Q: What does SevenNet-l3i5+D3(BJ) (machine-learned potential) give for Sr2ZrTiO6 (Pmm2, No. 25)?
A: The formation energy is -3.24 eV/atom.

Task: estimate the PBE+U result for K2Ni2Ta4O13 (C2/m, No. 12).
Answer: formation energy -2.82 eV/atom

Task: estimate the HSE06@PBE result for a freestanding sheet of ordered GaSe0.25S0.75 (+0.8% uniaxial strain in its plane, at right angles to a shortest lattice vector) (remark: doubtful).
Answer: ionization potential (IP) 6.60 eV

Q: What does PET-MAD-S 1.6 (machine-learned potential) give for CaBe2N2 (P-3m1, No. 164)?
A: The formation energy is -1.20 eV/atom.

Task: estimate the PET-MAD-S 1.6 (machine-learned potential) result for ordered Ta0.5Nb0.5P (Cm, No. 8) (at 3 GPa).
Answer: V/N 15.6 Å³ per atom

Q: What does GGA-PBEsol give for NaCuH2S2 (C2, No. 5)?
A: The V/N is 18.7 Å³ per atom.

Q: What does HSE give for a sheet of CoBr2?
A: The ionization potential (IP) is 7.04 eV.

Task: estimate the GGA-PBE result for WVO4 (P2/m, No. 10).
Answer: a 4.758 Å, b 2.856 Å, unit cell dimension c 4.770 Å, theoretical density 7.659 g/cm3, mean NN distance 1.967 Å and β (conventional cell) 91.86 degrees

Task: estimate the GGA-PBEsol result for MoZrCN (P4/mmm, No. 123).
Answer: bulk modulus K 299 GPa

Q: What does GGA-PBE give for Li2AuAgSn2 (P-6m2, No. 187) (+1% biaxial strain in the (0001) plane)?
A: The DOS near EF (about ±0.2 eV) is 0.263 states/eV per atom.

Q: What does rev-vdW-DF2 give for 4H-SiC?
A: The V/N is 10.4 Å³ per atom.
Experiment gives SiC (51-layer polytype, R3m) a volume of 10.34 Å³/atom (diffraction).

Q: What does optB88-vdW give for Ba3ZrTi2O9 (P4/mmm, No. 123) (+4.5% shear strain between [110] and [001])?
A: The direction-averaged hole mass mh (harmonic mean) is 1.257 m0.